When Li<sub>2</sub>SnF<sub>6</sub> (space group P-31m) is calculated with r²SCAN+rVV10, averaged at 300 K, the mean hole mass is 11.07 mₑ.

When α-PbO2-type SnO2 (space group Pbcn) (element: O, temperature: 1200, vacancies: 2) is calculated with PET-MAD, by classical dynamics (remark: an upper limit), the log10 of O's tracer diffusion coefficient (or its upper limit) at 1200 K with 2% of its sites empty, in dynamics under a universal potential is -8.29 cm²/s and the log10 of O's ionic conductivity (or its upper limit) at 1200 K with 2% of its sites empty, in dynamics under a universal potential is -2.77 S/cm.

We ran r²SCAN+rVV10 on YRhZn (space group Pnma) and found that its energy of formation is -0.74 eV/atom.

We ran the study of a defect (r²SCAN+rVV10, along one configuration coordinate) on P at the S position in K<sub>3</sub>NbS<sub>4</sub> (space group Pnma) and found that its defect's Huang-Rhys factor is 12.7.

When V<sub>5</sub>Sb<sub>4</sub> (space group I4/m) is calculated with r²SCAN, the density is 6.68 g/cm³, the energy above competing phases is 65 meV/atom, the cohesive energy is 3.94 eV/atom and the states at Fermi level is 0.31 per eV per atom.

When the (201) facet of SrAu<sub>3</sub>Ge (space group P4/nmm) is calculated with GGA-PBE, the surface energy is 0.51 J/m2.

When the (001) surface of Y3Ni2B2N3 (space group I4/mmm) is calculated with learned potential, on a structure that it relaxed and DFT didn't, the adsorption energy of H by a learned potential, which relaxed the structure is -0.07 eV, the adsorption energy of CH3 by a learned potential, which relaxed the structure is 1.06 eV and the adsorption energy of H less that of CH3 by a learned potential, which relaxed the structure is -1.13 eV.

When Ir<sub>3</sub>Te<sub>2</sub>Se<sub>6</sub> (space group R-3) is calculated with GGA-PBEsol, the net moment is 0.00 μB/atom.

We ran r²SCAN on Sr<sub>2</sub>AgO<sub>2</sub>At (space group R-3m) and found that its net moment is 0.00 μB/atom.

We ran B3LYP-D3(BJ) energies with OrbMol vibrations in transition-state theory and a hole-coating simulation on Ti[N(CH3)2]4 (T = 250 °C) and found that its log10 of the slower surface's coated share is -3.50.

We ran HSE on NeArAs<sub>4</sub>O<sub>6</sub> (space group Cm) and found that its calculated least direct gap is 5.64 eV.

When Na<sub>2</sub>ScBr<sub>4</sub>F (space group I4/m) is calculated with r²SCAN+rVV10, the energy of formation is -2.22 eV/atom.

We ran r²SCAN+U on Ba2CrO4 (space group Pnma) and found that its density is 5.47 g/cm³ and its energy above competing phases is -24 meV/atom.

We ran GGA-PBE on the (100) surface of RbPt2 (space group Fd-3m) and found that its surface energy is 0.56 J/m2.

When Zr<sub>2</sub>TlPbN (space group P3m1) is calculated with r²SCAN (remark: the magnetic order is undecided), the largest atomic moment is 0.06 μB, the magnetisation is 0.03 T and the size of the spin polarisation at Fermi level is 32 %.

We ran r²SCAN on LiPmF<sub>4</sub> (space group I4<sub>1</sub>/a) and found that its volume is 12.8 Å³/atom.

We ran r²SCAN+rVV10 on Pb<sub>3</sub>Mg<sub>4</sub>TiO<sub>12</sub> (space group R3) and found that its calculated band gap is 2.00 eV.

When TiPd (space group P4/mmm) (spin-unpolarized) is calculated with r²SCAN+rVV10, the volume is 15.1 Å³/atom. When TiPd (Pm-3m) is measured, the volume is 16.08 Å³/atom (diffraction).

When calcium on a film of 3 ZnSe atomic layers on (110)-oriented GaP is calculated with PBE, the electron barrier is 1.60 eV, the log10 of the density of mid-gap states is 12.54 per eV and cm² and the work of separation is 0.779 J/m².

When PtSeS (space group P6<sub>3</sub>mc) is calculated with HSE, the calculated least direct gap is 1.57 eV.

We ran r²SCAN+rVV10 on Hf(HPO<sub>3</sub>)<sub>2</sub> (space group P-3) and found that its energy of formation is -2.36 eV/atom.

When Hf<sub>2</sub>CN (space group P4/mmm) is calculated with r²SCAN, the energy of formation is -1.56 eV/atom.

When Cu<sub>3</sub>Zn<sub>2</sub>S<sub>4</sub> (space group Pm) (spin-unpolarized) is calculated with r²SCAN, the energy of formation is -0.56 eV/atom.

We ran r²SCAN on ilmenite-type NaMgCl<sub>3</sub> and found that its energy of formation is -2.13 eV/atom.

We ran r²SCAN on WNi<sub>2</sub>P<sub>3</sub> (space group P-6m2) and found that its volume is 13.1 Å³/atom.

When IrZn<sub>2</sub> (space group Cmcm) is calculated with GGA-PBEsol, the energy of formation is -0.23 eV/atom.

When CaSiN<sub>2</sub> (space group I-42d) is calculated with r²SCAN+U, at the excited state's structure, the depth of Eu²⁺'s 5d level below the conduction band is 1.15 eV.

We ran r²SCAN hyperfine tensor on NV⁻ in diamond at (+2, +2, −2)% strain and found that its dipolar coupling b of ¹³C at C1 is 28.4 MHz.

When Ra<sub>3</sub>CoScO<sub>6</sub> (space group Cmcm) is calculated with r²SCAN, the net moment is 0.00 μB/atom.

We ran r²SCAN+rVV10 on Tl<sub>2</sub>SnF<sub>6</sub> (space group P-3m1) and found that its volume is 16.3 Å³/atom.

When PrNiH<sub>3</sub> (space group Cmcm) (compare: mixture) is calculated with GGA-PBEsol (remark: 4f levels left out), the volume in PBEsol is 10.31 Å³ per atom and the formation energy in PBEsol is -0.475 eV per atom.

When YSI (space group Pmmn) is calculated with HSE06+D3, the volume is 32.1 Å³/atom.